First-principles data

| crystal | space group | measured | method | average volume per atom [Å³/atom] |
|---|---|---|---|---|
| mercury cadmium ruthenium telluride (Hg₈Cd₃RuTe₁₂) | P1, #1 | - | r2SCANh | 34 |
| calcium copper oxide (Ca₂CuO₃) | Immm, #71 | volume 12.56 Å³/atom (diffraction) | r2SCAN+rVV10 | 12 |